Computed values

Calculations on Ti2Nb2VN5 (I4mm) (-2% biaxial strain in the (100) plane) with BLYP yield an average volume per atom of 10.2 Å3/atom.
Calculations on orthorhombic InGaAl2P3As (Pmm2) with GFN1-xTB (tight binding) yield an average volume per atom of 22.7 Å3/atom.
With PET-OMat-S (machine-learned potential), we obtain for orthorhombic Nb3AsP2 (Fdd2) an average volume per atom of 16.7 Å3/atom.
Calculations on trigonal LuYO3 (P3m1) (under biaxial strain of +1% in the (0001) plane) with DFT (PBE) yield an average volume per atom of 13.5 Å3/atom.
Calculations on trigonal In2GaSb3 (P3m1) with DFT-LDA yield an average volume per atom of 31.7 Å3/atom.
Calculations on GeSi2N4 (Pm) (+0.8% uniaxial strain along [100]) with GFN1-xTB (tight binding) yield an average volume per atom of 11.8 Å3/atom.
With PBE+U, we obtain for rhombohedral LiCoOSe (R3m) an average volume per atom of 12.9 Å3/atom.
With DFT-LDA, we obtain for monoclinic In2Al5 (C2/m) an average volume per atom of 18.9 Å3/atom.
With DFT (PBEsol), we obtain for trigonal Cu2GaAlO4 (P-3m1) (under biaxial strain of +2% in the (0001) plane) an average volume per atom of 10.8 Å3/atom.
With MACE-MPA-0 (machine-learned potential), we obtain for orthorhombic Ta2NbGe6 (C222) an average volume per atom of 16.2 Å3/atom.
Calculations on orthorhombic WRe (Cmmm) (under biaxial strain of -1% in the (100) plane) with DFT (PBEsol) yield an average volume per atom of 15.1 Å3/atom.
Experimentally, TiN (Fm-3m) has a volume of 9.51 Å³/atom (diffraction). With r2SCAN meta-GGA, we obtain for rock-salt TiN (Fm-3m) an average volume per atom of 9.5 Å3/atom.
With DFT-LDA, we obtain for rhombohedral InAlNSb (R3m) an average volume per atom of 21.1 Å3/atom.
In experiments on unstrained VPd3 (I4/mmm), the volume is 14.34 Å³/atom (diffraction). Calculations on D022 VPd3 (I4/mmm) (under biaxial strain of +2.4% in the (001) plane) with MEAM (force field) yield an average volume per atom of 14.7 Å3/atom.
As measured, SrO (Fm-3m) has a volume of 17.01 Å³/atom (diffraction). Calculations on hexagonal SrO (P6_3/mmc) (relaxed from P63/mmc) with MACE-MPA-0 (machine-learned potential) yield an average volume per atom of 21.1 Å3/atom.
Calculations on orthorhombic Mg3B5C (Amm2) with SevenNet-0 (machine-learned potential) yield an average volume per atom of 9.2 Å3/atom.
Calculations on orthorhombic Pt2GePb (Pmn2_1) with DFT (PBE) yield an average volume per atom of 19.5 Å3/atom.
Calculations on Nb6AlSb (Pm-3) with PET-OMAD-S (machine-learned potential) yield an average volume per atom of 17.6 Å3/atom.
In experiments on unstrained Nb3Te4 (P63/m), the volume is 25.69 Å³/atom (diffraction). Calculations on hexagonal Nb3Te4 (P6_3/m) (-1% axial strain in the [1-100] direction) with DFT (PBE) yield an average volume per atom of 26.4 Å3/atom.
Calculations on tetragonal Ti4CN (I-4m2) (under biaxial strain of -0.5% in the (001) plane) with DFT (PBEsol) yield an average volume per atom of 12.6 Å3/atom.
Calculations on CrTaO4 (I41md) (+1.6% biaxial strain in the (110) plane) with CHGNet 0.3.0 (machine-learned potential) yield an average volume per atom of 11.4 Å3/atom.
Measurements on TaCo2 (Fd-3m) find a volume of 12.59 Å³/atom (diffraction). With DFT (PBE), we obtain for C14 TaCo2 an average volume per atom of 12.6 Å3/atom.
Calculations on hexagonal CdCePd (P-62m) with SevenNet-0 (machine-learned potential) yield an average volume per atom of 23.1 Å3/atom.
With LAK, we obtain for orthorhombic KCNTe (Pbcm) an average volume per atom of 26.0 Å3/atom.